An atomically thin sheet of BN (+0.8% in-plane biaxial strain) was studied in GGA-PBEsol, where its E_vac − E_CBM equals 1.34 eV.
Within LDA, B6P5N (Cm) (+4.5% shear strain between [100] and [010]) is found to have a hole eff. mass (directional harmonic avg.) of 0.326 mₑ.
Experiment gives GaTe0.5Se0.5 (alloy, monoclinic, C2/m) a band gap of 1.8 eV (nanostructure, photoluminescence). Within HSE06@PBE, Ga2TeSe (P3m1) is found to have a calculated energy gap of 0.62 eV.
ordered Cd0.8Zn0.2Se0.2S0.8 (Cm) (-2.4% [010] uniaxial strain) was studied in GGA-PBEsol, where its lattice constant a equals 13.56 Å, its lattice constant b equals 3.969 Å, its lattice constant c equals 10.08 Å, its theoretical density equals 5.034 g cm⁻³, its nearest-neighbor distance averaged over all atoms equals 2.449 Å and its shortest Se nearest-neighbour distance equals 2.598 Å.
NbSiC2 (P63mc) was studied in optB88-vdW, where its electronic density of states near the Fermi level (within about 0.4 eV) equals 0.408 states/eV per atom.
Within PET-OMat-S (machine-learned potential), MnCoPtNi (Pmmm) is found to have a polycrystalline shear modulus in the Voigt-Reuss-Hill approximation of 97.02 GPa, an E_Hill of 228.8 GPa, a Voigt-Reuss-Hill Poisson ratio ν_VRH of 0.179, an isotropic aggregate VP of 4.512 km s⁻¹, a polycrystalline transverse sound velocity of 2.821 km s⁻¹ and a θD from the mean sound velocity of 398.4 K.
NbPCl (P-6m2) (at the lattice parameters of NbPBr) was studied in PBE+D3(BJ), where its electronic density of states near the Fermi level (within about 0.4 eV) equals 0.739 states/eV per atom.
Within GGA-PBE, ordered Mg0.75Zn0.25Se (Cmmm) is found to have a conduction-band effective mass of 0.27 mₑ.
Co7Cu (C2/m) was studied in GGA-PBEsol, where its net spin moment equals 1.42 μ_B/atom.
CrBr2 (C2/m) was studied in rVV10 (remark: not the ground state), where its shortest Br nearest-neighbour distance equals 2.556 Å and its longest center-to-vertex distance in the Br coordination polyhedron equals 2.556 Å.
Ag3Cu2NiSn2 (Pmm2) ((010) biaxial strain, ε = -1.5%) was studied in PET-OMat-S (machine-learned potential), where its strain energy Es equals 2.685 meV per atom and its average in-plane normal stress (+ tensile, − compressive) equals -1.679 GPa.
NbMoS3Se (P3m1) was studied in PBE+D3(BJ), where its bulk resistivity × MFP, c direction equals 143.2 10⁻¹⁶ Ω m².
Experimentally, SiO2 (P43212) has a = 4.97, c = 6.93 Å (α-cristobalite, 298 K) and a density of 2.26 g/cm³ (cristobalite, X-ray density, phase in fly ash sintered at 1200 C, X-ray diffraction). alpha-cristobalite SiO2 was studied in GGA-PBE, where its lattice constant a equals 5.092 Å, its lattice constant c equals 7.111 Å, its theoretical density equals 2.165 g cm⁻³ and its nearest-neighbor distance averaged over all atoms equals 1.625 Å.
Within LDA, Ga2S2Te (I41md) ((001) biaxial strain, ε = +1.2%) (remark: doubtful) is found to have a hole eff. mass (directional harmonic avg.) of 0.495 mₑ.
As measured, unstrained NaMnO2 (C2/m) has a volume of 10.70 Å³/atom (diffraction). Within GGA-PBE, NaMnO2 (P-1) (+0.5% [001] uniaxial strain) is found to have a volume of 11.3 Å^3/atom.
In the lab, CuAlTe2 (chalcopyrite, I-42d) at ambient pressure shows a density of 5.47 g/cm³ (298 K). CuAlTe2 (P3m1) (external pressure of 2 GPa) was studied in GGA-PBEsol, where its lattice constant a equals 4.187 Å, its lattice constant c equals 6.892 Å, its theoretical density equals 5.486 g cm⁻³, its nearest-neighbor distance averaged over all atoms equals 2.521 Å, its shortest Te nearest-neighbour distance equals 2.490 Å and its longest center-to-vertex distance in the Te coordination polyhedron equals 2.694 Å.
Within HSE, CaCdZnO3 (P3m1) ((0001) biaxial strain, ε = -4.5%) is found to have a calculated energy gap of 2.00 eV.
ordered Cd0.25Zn0.75O (Amm2) was studied in GGA-PBE, where its volume equals 13.5 Å^3/atom.
When CrTe (P63/mmc) is measured, the ordered moment is 2.45 μB (NiAs type, for Cr). NiAs-type CrTe (P63/mmc) was studied in GGA-PBE (remark: not the ground state), where its electronic density of states near the Fermi level (within about 0.2 eV) equals 1.233 states/eV per atom, its mean Fermi velocity ⟨vF⟩ equals 2.944 10⁵ m/s and its max. atomic spin moment ms equals 3.349 μB.
TiSiO4 (C2221) was studied in GGA-PBE (remark: doubtful), where its conduction-band effective mass equals 6.71 mₑ.
Within GGA-PBE, post-perovskite Ga2O3 (remark: doubtful: it includes the strain energy of another functional's geometry) is found to have an energy per atom referenced to the R-3c structure of 253.5 meV per atom.
Mg2MnZnO4 (P4mm) was studied in SevenNet-l3i5 (machine-learned potential) (remark: not the ground state), where its volume equals 10.2 Å^3/atom.
Within GGA-PBEsol, Sc3InN4 (R-3m) (+2.4% uniaxial strain along [0001]) is found to have a lattice constant a of 3.193 Å, a lattice constant c of 31.84 Å, a theoretical density of 5.417 g cm⁻³, a nearest-neighbor distance averaged over all atoms of 2.257 Å, a shortest Sc nearest-neighbour distance of 2.238 Å and a longest center-to-vertex distance in the Sc coordination polyhedron of 2.267 Å.
MnFeCoNi5 (P4/mmm) (at the lattice parameters of MnFePtNi5) was studied in LDA (remark: doubtful), where its net spin moment equals 1.26 μ_B/atom.
FePI (Pmn21) (-2% uniaxial strain along [010]) was studied in GGA-PBEsol, where its volume equals 17.5 Å^3/atom.
As measured, Ti3Sb (Pm-3n) has a volume of 17.76 Å³/atom (diffraction). A15 Ti3Sb was studied in SevenNet-l3i5 (machine-learned potential), where its volume equals 17.8 Å^3/atom.
Within HSE, an atomically thin sheet of GeSc2Te4 is found to have an ionization energy of 5.69 eV.
Within GGA-PBEsol, Sr2MgPb2O7 (P-421m) is found to have a calculated direct gap Eg,dir of 1.328 eV.
Within GGA-PBE, Nb2AlC MAX phase (P63/mmc) (at the lattice parameters of Nb2GaC) is found to have an electronic density of states near the Fermi level (within about 0.2 eV) of 0.409 states/eV per atom.
Within GGA-PBEsol, LaCuOSe (P4/nmm) is found to have a lowest optical phonon frequency at Γ (imaginary shown as negative) of 57.43 cm⁻¹, a mean high-frequency relative permittivity of 8.363 and a static refractive index n(0) averaged over directions of 2.892.
HfZr2N3 (C2/m) was studied in TPSS, where its electronic density of states near the Fermi level (within about 0.4 eV) equals 0.323 states/eV per atom.
Within r2SCAN+rVV10, Sb3B5N8 (Pmm2) is found to have a calculated energy gap of 0.00 eV.